Calculated properties

Q: What does WC give for PtPd3Sc2 (space group No. 166)?
A: The density of states within about 0.2 eV of the Fermi level is 0.717 states/eV per atom.

Q: What does DFT (PBEsol) give for AgK2PO4 (space group No. 121)?
A: The calculated smallest direct gap is 2.507 eV.

Q: What does LAK give for NiPtAl4 (space group No. 10)?
A: The calculated band gap is 0.00 eV.

Task: estimate the DFT-LDA result for Sr2AgBr5 (space group No. 15).
Answer: mean electron mass 0.30 electron masses

Task: estimate the r2SCAN meta-GGA result for Cd6S3SeTe2 (space group C2/m).
Answer: volume 23.3 Å³ per atom

Q: What does DFT-LDA give for NbTaAg2Cs4Se8 (space group No. 22)?
A: The mean electron mass is 2.62 electron masses.

Task: estimate the DFT (PBEsol) result for Mg4Cu4Sn3Sb (space group P-43m).
Answer: transverse speed of sound in a polycrystal 2.575 km/s and elastic Debye temperature 317.7 K

Q: What does DFT (PBEsol) give for InTl2KBr4 (space group No. 10) (biaxial ε_∥ = -2.4%, (100) plane) (remark: without LO-TO splitting)?
A: The top optical phonon is 124 cm⁻¹.

Task: estimate the r2SCAN meta-GGA result for Bi2ScAlO6 (space group R3) (remark: without LO-TO splitting).
Answer: top optical phonon 714 cm⁻¹

Task: estimate the r2SCAN meta-GGA result for Ta4Nb3HfGe4 (space group No. 38).
Answer: density of states within about 0.4 eV of the Fermi level 0.452 states/eV per atom and highest zone-centre vibration of the computed cell 271.1 cm⁻¹

Q: What does HSE06 hybrid DFT give for Hf2TaNbGe2 (space group Immm)?
A: The volume is 18.2 Å³ per atom.

Q: What does HSE06+D3(BJ) give for Y2S2BrI (space group No. 25) (cell parameters taken from Sc2S2BrI)?
A: The lowest optical phonon at the zone centre (negative if imaginary) is 29.40 cm⁻¹.

Task: estimate the PET-OMat-S+D3(BJ) (machine-learned potential) result for CaMgSbI (space group R-3m) (remark: without LO-TO splitting).
Answer: top optical phonon 262 cm⁻¹

Q: What does PET-OMat-S (machine-learned potential) give for Zn3Zr4Nb (space group No. 123)?
A: The energy of formation is -0.20 eV per atom.

Q: What does optB88-vdW give for ZnAg2Sc (space group No. 225)?
A: The lowest optical phonon at the zone centre (negative if imaginary) is 96.28 cm⁻¹.

Q: What does HSE12 give for Ag2PdLiZr8 (space group No. 139) (shear strain of +1.5% between the [100] and [001] directions)?
A: The density of states within about 0.4 eV of the Fermi level is 0.415 states/eV per atom, the energy relative to the unstrained cell is 0.792 meV/atom and the shear stress is 0.831 GPa.

Q: What does r2SCAN meta-GGA give for fcc iridium (space group No. 225)?
A: The electron-phonon coupling constant λ is 0.426 and the electrons' mean free path at 300 K is 8.622 nm.
Measurements on it find an electron–phonon coupling constant of 0.34 (by McMillan's formula, inverted McMillan formula from Tc and the Debye temperature).

Task: estimate the HSE06 hybrid DFT result for Cs3HF2 (space group P-3m1) (remark: doubtful).
Answer: hole mass (harmonic mean over directions) 8.414 m_e

Q: What does PET-OMAD-S (machine-learned potential) give for CdGaSbSe (space group R3m)?
A: The bulk modulus is 48 GPa.

Q: What does vdW-DF3-opt2 give for Cu3MgS2Te2 (space group No. 160)?
A: The density of states within about 0.2 eV of the Fermi level is 0.557 states/eV per atom.

Q: What does DFT (PBEsol) give for BaCuSn3 (space group I4mm) (+1% biaxial strain in the (100) plane)?
A: The density of states within about 0.2 eV of the Fermi level is 0.266 states/eV per atom, the energy relative to the unstrained cell is 1.299 meV/atom and the mean in-plane stress, positive in tension is 0.698 GPa.

Q: What does r2SCAN+D3(BJ) give for nitrogen monosulfide (NS) (space group No. 14) (P = 1.5 GPa) (remark: doubtful: a label or description may not fit the structure that was computed)?
A: The lowest optical phonon at the zone centre (negative if imaginary) is 103.9 cm⁻¹.

Task: estimate the r2SCAN meta-GGA result for ZnCuPd2 (space group No. 65).
Answer: calculated band gap 0.00 eV

Q: What does PET-OMat-S (machine-learned potential) give for Pd2SrP4 (space group No. 139)?
A: The energy of formation is -0.62 eV per atom.

Q: What does DFT-LDA give for Al2InP2N (space group No. 119)?
A: The elastic constant C13 is 78.18 GPa, the elastic constant C33 is 115.9 GPa, the elastic constant C44 is 54.22 GPa, the Poisson's ratio (Hill average) is 0.297, the Vickers hardness (empirical estimate) is 7.161 GPa and the longitudinal speed of sound in a polycrystal is 6.484 km/s.

Q: What does HSE06+D3(BJ) give for W2CSe2 (space group No. 166)?
A: The density of states within about 0.2 eV of the Fermi level is 0.245 states/eV per atom.

Task: estimate the DFT (PBEsol) result for InHgRbBr6 (space group No. 149).
Answer: shear modulus (Hill average) 4.10 GPa, Young's modulus (Hill average) 11.13 GPa, elastic constant C11 26.52 GPa, elastic constant C12 15.80 GPa and elastic constant C13 9.59 GPa

Q: What does PBEsol+DMFT give for Ir3Mn (space group No. 123) (+2.25% (110) biaxial strain, out-of-plane dimension fixed) (remark: not the ground state)?
A: The calculated band gap is 0.00 eV.

Task: estimate the HSE06 hybrid DFT result for Cu2V (space group No. 63) (cell parameters taken from VAu2) (remark: doubtful: the cell isn't fully relaxed).
Answer: calculated band gap 0.00 eV

Task: estimate the HSE06 hybrid DFT result for hafnium zirconate (HfZrO4) (space group No. 65) (biaxial ε_∥ = +1%, (100) plane).
Answer: calculated band gap 5.15 eV

Task: estimate the WC result for SnPbTe2 (space group R-3m) (remark: doubtful: it includes the strain energy of another functional's geometry).
Answer: energy of formation -0.32 eV per atom

Task: estimate the r2SCAN+SOC result for GaAlPt5 (space group No. 123).
Answer: energy of formation -0.55 eV per atom